Task: estimate the DFT-PBE result for antiperovskite Ca3SnO (uniaxial [001] strain of +2.25%) (remark: without LO-TO splitting).
Answer: highest phonon wavenumber at q = 0 (without LO–TO splitting) 286 1/cm

Task: estimate the DFT (LDA) result for ZrV2IrSi4 (space group Pm) (lattice parameters set to ZrTa2IrSi4 values).
Answer: density of states within about 0.2 eV of the Fermi energy 0.720 states/eV per atom

Q: What does DFT-PBEsol give for RbYOTe (space group Pmm2)?
A: The lattice constant a is 3.880 angstrom, the lattice parameter b is 5.334 angstrom, the unit cell dimension c is 6.303 angstrom, the density is 4.048 g/cm³, the mean nearest-neighbour distance is 2.537 angstrom and the minimum first-shell distance around Y is 2.139 angstrom.

Task: estimate the DFT-r2SCAN result for Nb3WO8 (space group Cmmm) (-0.75% biaxial strain in the (100) plane).
Answer: cell volume per atom 11.5 Å^3/atom

Task: estimate the DFT-PBE result for K3PS2Se2 (space group Fmm2) (remark: without LO-TO splitting).
Answer: highest phonon wavenumber at q = 0 (without LO–TO splitting) 527 1/cm

Q: What does DFT-r2SCAN give for ordered Si0.5Ge0.5 (space group P6_3mc) (remark: without LO-TO splitting)?
A: The highest phonon wavenumber at q = 0 (without LO–TO splitting) is 490 1/cm.
In experiments on Si0.5Ge0.5 (diamond-type random alloy, Fd-3m), the highest zone-centre phonon is 490 cm⁻¹ (film, 300 K, Raman scattering).

Task: estimate the SevenNet-l3i5+D3(BJ) (machine-learned potential) result for ordered Mg0.8Zn0.2O (space group R-3m).
Answer: bulk modulus B 154 GPa

Task: estimate the DFT-PBE result for titanium orthosilicate (space group Cmmm).
Answer: me* 0.83 m_e

Q: What does PET-MAD-S 1.6 (machine-learned potential) give for Al4HfZrC5 (space group R3m) ((0001) in-plane biaxial strain of -1%)?
A: The ΔE vs. the undeformed cell is 3.432 meV per atom and the average in-plane stress (σxx + σyy)/2 (tensile > 0) is -4.743 GPa.

Task: estimate the mBJ result for spinel magnesium orthosilicate (uniaxial [110] strain of -0.8%).
Answer: calculated bandgap energy 7.02 eV
Measurements on unstrained Mg2SiO4 (forsterite, Pnma) find a band gap of 8.8 eV.

Q: What does mBJ give for Sr3HfTi2O9 (space group P-3m1) ((0001) in-plane biaxial strain of +1.5%)?
A: The calculated direct gap Eg,dir is 3.407 eV.

Q: What does SevenNet-0 (machine-learned potential) give for ordered CoGe0.25Si0.75 (space group R3) (uniaxial [11-20] strain of +1%)?
A: The cell volume per atom is 11.3 Å^3/atom.

Q: What does DFT-r2SCAN give for Ba3SrMo4O16 (space group P1) ((010) in-plane biaxial strain of -0.75%) (remark: doubtful)?
A: The directional harmonic mean hole mass ⟨1/mh*⟩⁻¹ is 3.258 m_e.

Q: What does DFT-PBEsol give for rutile magnesium fluoride (space group P4_2/mnm) ((001) in-plane biaxial strain of -1%)?
A: The ε⊥ (normal to the (001) plane) is 0.663 %.

Task: estimate the DFT-PBE result for Ta4MnS8 (space group P6_3/mmc) ((0001) in-plane biaxial strain of +2.4%).
Answer: maximum local spin moment 3.951 Bohr magnetons, ΔE vs. the undeformed cell 15.36 meV per atom and average in-plane stress (σxx + σyy)/2 (tensile > 0) 5.412 GPa
When unstrained Mn0.25TaS2 (alloy) is measured, the ordered moment is 4.2 μB (for Mn, 4.2 K).

Q: What does HSE06@PBE give for ordered MoS0.5Se1.5 (space group P3m1)?
A: The calculated direct gap Eg,dir is 1.723 eV.

Q: What does PBE+U give for Gd2Fe17B2 (space group C2/m)?
A: The lattice constant a is 9.692 angstrom, the lattice parameter b is 8.672 angstrom, the unit cell dimension c is 6.516 angstrom and the β angle of the conventional unit cell is 98.50 deg.

Task: estimate the r²SCAN+rVV10 result for Ba2FeMoSe6 (space group I4/m) (at a pressure of 6 GPa).
Answer: calculated bandgap energy 0.00 eV

Q: What does PBE+D3(BJ) give for CaSnO2 (space group P4mm) (lattice parameters set to PbSnO2 values)?
A: The mean nearest-neighbour distance is 2.207 angstrom and the mean distance between the calcium site and the 4 closest atoms is 2.253 angstrom.

Q: What does DFT-HSE06 give for CaCu2ZrS4 (space group Pc)?
A: The calculated bandgap energy is 1.71 eV.

Q: What does RPBE give for cristobalite-type BPO4 (space group I-4) (-1% uniaxial strain along [110])?
A: The me* is 0.59 m_e.

Q: What does MACE-MPA-0 (machine-learned potential) give for CdAlS2Cl (space group P2/m)?
A: The bulk modulus B is 40 GPa.

Q: What does DFT-PBE give for yttrium orthoaluminate (space group R32)?
A: The formation energy from the elements is -3.08 eV per atom.
When YAlO3 (perovskite, Pnma) is measured, the formation enthalpy is -1813.4 kJ/mol, or -3.7589 eV/atom (298 K).

Task: estimate the DFT (LDA) result for YSc3InN5 (space group R3m).
Answer: formation energy from the elements -1.84 eV per atom

Task: estimate the PET-OMat-S (machine-learned potential) result for Y3Ni13B2 (space group P6/mmm) (at a pressure of 3 GPa).
Answer: cell volume per atom 12.5 Å^3/atom

Task: estimate the DFT-PBE result for β-silicon nitride (starting from the P63/m structure).
Answer: total energy with respect to the P31c structure -0.25 meV per atom

Q: What does PBE+U give for LiNi2SnF9 (space group Cccm)?
A: The cell volume per atom is 11.7 Å^3/atom.

Q: What does SCAN give for cadmium silicon arsenide (space group R3m) (remark: doubtful: it includes the strain energy of another functional's geometry)?
A: The formation energy from the elements is 0.03 eV per atom.
Experiment gives CdSiAs2 (I-42d) a formation enthalpy of -74.5 kJ/mol, or -0.193 eV/atom.

Q: What does DFT-PBE give for an atomically thin sheet of Ga3TeSeS (in-plane εxx = εyy = +3%)?
A: The ionization potential (IP) is 5.33 eV.

Q: What does DFT-PBE give for Ca5Ni2Cd (space group I4/mcm)?
A: The calculated E_CBM − E_VBM over the mesh k-points only (may exceed the true Eg, taken as 0 if below 0.1 eV) is 0.00 eV.

Task: estimate the DFT-PBEsol result for InGaSb2 (space group P3m1) (remark: without LO-TO splitting).
Answer: highest phonon wavenumber at q = 0 (without LO–TO splitting) 204 1/cm

Task: estimate the DFT-r2SCAN result for In2Ga2AsSb3 (space group R3m) (remark: doubtful).
Answer: density of states within about 0.2 eV of the Fermi energy 0.009 states/eV per atom